| Compound | Symmetry | System | Functional | Remark | Result | expt. |
|---|---|---|---|---|---|---|
| cubic lead titanium oxide | - | optimization started from an orthorhombic Pmmm cell | PBE0 | doubtful: it includes the strain energy of another functional's geometry | energy relative to the P4mm structure 31.97 meV/atom | - |
| CoNi3B2 | #42 | +1.5% (001) biaxial strain | GGA-PBE | - | density of states within about 0.2 eV of the Fermi level 0.711 states/eV per atom; spin polarisation near the Fermi level -15.92 %; largest spin moment on one atom 0.781 μB; energy relative to the unstrained cell 5.141 meV/atom; mean in-plane stress, positive in tension 6.311 GPa | - |
| Li2VOF5 | P31 | - | PBE+U | - | energy of formation -2.96 eV per atom | - |
| c-hafnium dioxide | - | - | rSCAN | - | volume 10.7 Å³ per atom | volume 11.15 Å³/atom (diffraction) |
| GeSi3O8 | #5 | +1.5% (001) biaxial strain | rigid-ion Morse (force field) | - | energy relative to the unstrained cell 0.712 meV/atom; mean in-plane stress, positive in tension 0.457 GPa | - |
| Sn2GeSiO8 | #35 | - | GGA-PBE | - | mean electron mass 0.19 electron masses | - |
| NiFeSb | #216 | - | r2SCAN meta-GGA | not the ground state | density of states within about 0.2 eV of the Fermi level 1.181 states/eV per atom; mean Fermi velocity 2.429 10⁵ m/s; spin polarisation near the Fermi level -73.36 %; largest spin moment on one atom 3.292 μB | - |
| CrFe2 | #69 | +1% biaxial (001) strain at constant perpendicular cell length | MEAM (force field) | - | energy relative to the unstrained cell 3.130 meV/atom; mean in-plane stress, positive in tension 4.131 GPa | - |
| L12 FeNi3 | - | - | WC | - | density of states within about 0.2 eV of the Fermi level 0.762 states/eV per atom; spin polarisation near the Fermi level -58.13 %; largest spin moment on one atom 2.905 μB | ordered moment 2.99 μB (Cu3Au type, for Fe, ordered state) |
| BaPbW2O8 | I-4 | - | DFT-LDA | - | mean electron mass 1.15 electron masses | - |
| Ba2SrTi3O9 | #99 | +1.5% biaxial (100) strain at constant perpendicular cell length | GGA-PBE | - | mean distance to the nearest neighbour 2.087 Å; shortest distance from Sr to its first shell of neighbours 2.682 Å; longest distance from Sr to its first shell of neighbours 3.000 Å | - |
| indium(III) antimonide-I | - | [111] axis strained uniaxially by +2.4% | GGA-PBEsol | - | calculated band gap 0.00 eV | unstrained InSb (sphalerite, F-43m): band gap 0.18 eV (at Γ) |
| HfZrS4 | #164 | at the lattice parameters of HfTiS4 | PBE+D3(BJ) | - | bulk modulus 61 GPa | - |
| InAl2As2P | P3m1 | - | GGA-PBEsol | - | bulk modulus 70 GPa | - |
| V2W2CN3 | #25 | - | GGA-PBEsol | - | density of states within about 0.2 eV of the Fermi level 0.291 states/eV per atom | - |
| Mn2NiZn | #123 | [100] axis strained uniaxially by +2% | PET-OMat-S (machine-learned potential) | - | volume 13.1 Å³ per atom | - |
| BaSr2Cl6 | #174 | - | GGA-PBEsol | - | calculated band gap 4.43 eV | - |
| Sc2BiFeO6 | #8 | -1% (001) biaxial strain | PBE+U | - | net moment 0.50 μB per atom | - |
| Ga3AlAs4 | #25 | -2% (100) biaxial strain | MS2 | - | calculated band gap 1.19 eV | Ga0.75Al0.25As (alloy, F-43m): band gap 1.81 eV (film, 300 K, direct, reflectivity) |
| half-Heusler ScAuSn | #216 | - | r2SCAN meta-GGA | - | shear modulus (Hill average) 51.10 GPa; Young's modulus (Hill average) 131.2 GPa; elastic constant C11 152.1 GPa; elastic constant C12 75.51 GPa; elastic constant C44 62.02 GPa | - |
| Rb2ZnV2O7 | #9 | - | PBE+U | - | energy of formation -2.28 eV per atom | - |
| CdMg3O4 | #156 | +1.8% [0001]/[11-20] shear strain | PBEsol+D3 | - | mean electron mass 0.30 electron masses | - |
| GaTe (gallium(II) telluride) | - | two-dimensional structure, uniaxially strained in-plane by +6%, normal to a shortest lattice vector | SevenNet-l3i5 (machine-learned potential) | - | energy relative to the unstrained cell 16.58 meV/atom; uniaxial stress, positive in tension 2.415 N/m | - |
| Fe3MnPt3Ni5 | #47 | - | MACE-MPA-0 (machine-learned potential) | - | volume 12.8 Å³ per atom | - |
| α-AgF2 | Pbca | - | optB88-vdW | doubtful: the cell may not be fully relaxed | density of states within about 0.4 eV of the Fermi level 0.569 states/eV per atom | - |
| zinc blende indium(III) phosphide | #216 | -1% (001) biaxial strain | PET-OMAD-S+D3(BJ) (machine-learned potential) | - | volume 24.5 Å³ per atom | unstrained InP (F-43m): volume 25.41 Å³/atom (diffraction) |
| Ag2O3 (disilver trioxide) | #43 | +2.4% strain along [001], no Poisson relaxation | HSE06@PBE | - | calculated band gap 1.67 eV | - |
| PdFeCoNi | #47 | - | WC | - | density of states within about 0.2 eV of the Fermi level 0.791 states/eV per atom; mean Fermi velocity 3.293 10⁵ m/s; spin polarisation near the Fermi level -62.69 %; largest spin moment on one atom 2.913 μB | - |
| In2AlAsSb2 | #156 | +2% (0001) biaxial strain | r2SCAN meta-GGA | - | volume 31.9 Å³ per atom | - |
| delafossite LuAgO2 | #166 | [11-20] axis strained uniaxially by +1% | GGA-PBEsol | without LO-TO splitting | top optical phonon 618 cm⁻¹ | - |
| cinnabar-type HgSe | P3221 | - | GW (G₀W₀@PBE) | - | calculated smallest direct gap 1.120 eV | HgSe (F-43m): band gap 0.0 eV (zero-gap material) |
| In4P2NSb | #160 | +1% (0001) biaxial strain | WC | - | density of states within about 0.2 eV of the Fermi level 0.125 states/eV per atom; energy relative to the unstrained cell 1.792 meV/atom; mean in-plane stress, positive in tension 1.089 GPa | - |